DFT results

cubic N in Pa$\bar{3}$ by HSE12 => computed band gap 10.03 eV; vs observed: N2 (Pa-3): optical gap 8.5 eV (film, 6 K, VUV absorption)
MnPS3 in C2/m by DFT-LDA => computed band gap 0.96 eV; vs observed: optical gap 3.0 eV (monoclinic)
orthorhombic Se2 Si1 in Ibam, uniaxially strained by -1.5% along [100] by HSE06+D3 => computed band gap 2.92 eV; vs observed: unstrained Se2 Si1 (phase not stated): band gap 2.4 eV
trigonal Ac1 Cu1 O6 Te1 in P312 by hybrid DFT (HSE06) => computed band gap 2.52 eV
monoclinic Fe1 Nb1 O6 Sr2 in C2/m, uniaxially strained by -1.2% along [010] by HISS (remark: not the ground state) => computed band gap 3.63 eV; vs observed: unstrained Fe1 Nb1 O6 Sr2 (cubic double perovskite, Fm-3m): band gap 2.06 eV
NaSrSb in P63/mmc, -0.5% uniaxial strain along [1-100] by hybrid DFT (HSE06) => computed band gap 0.27 eV
TeOI2 in Pmmn by GW (G0W0@HSE06) => computed band gap 2.28 eV
tetragonal Ag3 Sb1 Sn2 in P4/mmm by DFT-LDA => computed band gap 0.00 eV
triclinic C$_{18}$H$_{14}$O$_2$Se$_2$ in P$\bar{1}$, in the C$_{18}$H$_{14}$O$_2$S$_2$ lattice by rVV10 => computed band gap 0.59 eV
Mg2Y3In in Cmmm by DFT (PBEsol) => computed band gap 0.00 eV
orthorhombic Hg1 Mg1 S5 Zn3 in Imm2, in the MgHgZn$_3$Se$_5$ lattice by hybrid DFT (HSE06) => computed band gap 1.96 eV
orthorhombic Pb2 S2 Se1 Zn1 in Cmc2$_1$, ε$_{biax}$ = -1.5% in the (001) plane by hybrid DFT (HSE06) => computed band gap 1.52 eV